{"compound": "CNb2Pb", "space_group": "P63/mmc", "method": "PBEsol", "density of states within about 0.2 eV of the Fermi energy [states/eV per atom]": 0.427, "G_Hill [GPa]": 80.03, "isotropic Young's modulus in the Voigt–Reuss–Hill (VRH) scheme [GPa]": 206.1, "stiffness matrix element C11 [GPa]": 270.8, "stiffness matrix element C12 [GPa]": 100.1, "stiffness matrix element C13 [GPa]": 118.5}
{"compound": "CoNi2Si6", "space_group": "Immm", "system": "(001)-plane biaxial strain: -2.4%", "method": "r2SCAN", "density of states within about 0.2 eV of the Fermi energy [states/eV per atom]": 0.122}
{"compound": "α-tin", "space_group": "Fd-3m", "system": "+1.6% uniaxial strain parallel to [001]", "method": "PBEsol", "density of states within about 0.2 eV of the Fermi energy [states/eV per atom]": 0.070, "strain energy [meV atom⁻¹]": 1.018, "σ_uniaxial (tensile > 0) [GPa]": 0.641}
{"compound": "LiRuZn2", "space_group": "Fm-3m", "method": "RPBE", "density of states within about 0.2 eV of the Fermi energy [states/eV per atom]": 0.436, "average vF [10⁵ m/s]": 5.329}
{"compound": "BiFeO6Pb2", "space_group": "Fm-3m", "system": "pressurized to 5 GPa", "method": "PBEsol", "remark": "not the ground state", "density of states within about 0.2 eV of the Fermi energy [states/eV per atom]": 0.276, "near-EF spin polarization [%]": -79.72, "largest local spin magnetic moment μ_spin [Bohr magnetons]": 2.320}
{"compound": "In2NSb", "space_group": "Cm", "system": "-3.6% uniaxial strain parallel to [100]", "method": "r2SCAN", "remark": "doubtful: the average over energy may be far from the value at the Fermi level itself, and can even change the other way", "density of states within about 0.2 eV of the Fermi energy [states/eV per atom]": 0.148}
{"compound": "HgZn2Sn", "space_group": "F-43m", "system": "on the lattice of HgZn2Pb", "method": "LDA", "density of states within about 0.2 eV of the Fermi energy [states/eV per atom]": 0.391, "average vF [10⁵ m/s]": 11.23}
{"compound": "rocksalt vanadium carbide", "system": "pressurized to 15 GPa", "method": "optB88-vdW", "density of states within about 0.2 eV of the Fermi energy [states/eV per atom]": 0.549, "average vF [10⁵ m/s]": 4.735}
{"compound": "CoPt", "space_group": "Pm-3m", "method": "r2SCAN", "density of states within about 0.2 eV of the Fermi energy [states/eV per atom]": 0.789, "average vF [10⁵ m/s]": 4.637, "near-EF spin polarization [%]": -79.25, "largest local spin magnetic moment μ_spin [Bohr magnetons]": 2.184, "experimental value": "CoPt (P4/mmm): ordered moment = 1.7 μB (for Co, on a powder)"}
{"compound": "AlCHfNb", "space_group": "P-3m1", "system": "+1.5% uniaxial strain parallel to [0001]", "method": "TPSS", "density of states within about 0.2 eV of the Fermi energy [states/eV per atom]": 0.331}
{"compound": "tungsten triselenide", "space_group": "P4/nmm", "method": "r2SCAN", "density of states within about 0.2 eV of the Fermi energy [states/eV per atom]": 0.314}
{"compound": "MgCu2-type Fe2Sc", "method": "PBE", "density of states within about 0.2 eV of the Fermi energy [states/eV per atom]": 0.759, "near-EF spin polarization [%]": 22.96, "largest local spin magnetic moment μ_spin [Bohr magnetons]": 1.703}